TiAl3 (titanium trialuminide) (#12), Na substitutional on Ti (NaTi), on 1 of 8 sublattice sites by PBEsol -> average DOS within approximately ±0.4 eV of the Fermi level 0.355 states/eV per atom
MnP-type nickel monosilicide(001) surface, slab thickness = 5.6 Å by AM05 (remark: doubtful: it includes the strain energy of another functional's geometry) -> surface energy γ 2.17 J/m^2
CdHg2STe2 (P3m1), (11-20) surface, 9.1 Å film by Stillinger-Weber (force field) -> surface energy γ 0.50 J/m^2
AlAs2Ga2P(010) surface (#8), slab thickness = 7.9 Å by PBEsol+D3(BJ) -> ionization energy 5.27 eV
ordered Sn0.5Ge0.25Si0.25(11-20) surface (#160), H-terminated 4.3 Å slab by HSEsol -> calculated energy band gap 2.37 eV
orthorhombic NiGe (Pnma) by PBEsol -> average DOS within approximately ±0.2 eV of the Fermi level 0.276 states/eV per atom
AlGaNP (#25), neutral Ga vacancy (VGa), simulation box of 32 atoms by PBEsol (remark: doubtful) -> average DOS within approximately ±0.4 eV of the Fermi level 0.160 states/eV per atom
CGeSiSn (#156), neutral Ge antisite on the Si site (GeSi), 36-site supercell, all Δμ = 0 relative to the elemental phases by PET-OMat-S (machine-learned potential) -> E_form 0.40 eV
ordered W0.5Mo0.5Te2 (#8), 2D sheet, 2L by BLYP (remark: doubtful) -> ionization energy 4.51 eV
ScAlN2 (P3m1), (11-20) surface, 10.0 Å film by LDA -> calculated smallest valence-to-conduction band gap at the same k-point 2.259 eV
hexagonal magnesium diboride, O substitutional on B (OB), on 1 of 16 sublattice sites by LDA -> ΔE_sub -1.92 eV
Ta2Mo2CN (I-4m2) by r2SCAN -> average DOS within approximately ±0.4 eV of the Fermi level 0.429 states/eV per atom
layered perovskite KLaO4Ti(100) surface, slab thickness = 5.7 Å by r2SCAN -> calculated smallest valence-to-conduction band gap at the same k-point 2.932 eV [measured: bulk KLaO4Ti (P4/nmm): band gap 4.09 eV (powder)]
FePd3Cu3Al (P-4m2), Ga substituting for Cu (next to 4 Al, 4 Cu and 4 Pd), 16.7% Ga by PBEsol -> lattice parameter along the a axis 3.734 Å, c-axis length 7.556 Å, mean dopant–neighbour distance over the 12 closest atoms 2.630 Å, ΔV/V (per-atom volumes) 1.621 %
AgInTe2 (silver indium ditelluride) (#166), neutral Te antisite on the Ag site (TeAg), 28-site supercell, all Δμ = 0 relative to the elemental phases by PET-OMat-S (machine-learned potential) -> E_form 0.27 eV
NbScSi4 (#139), W substitutional on Nb (WNb), on 1 of 4 sublattice sites by PBEsol -> average DOS within approximately ±0.4 eV of the Fermi level 0.548 states/eV per atom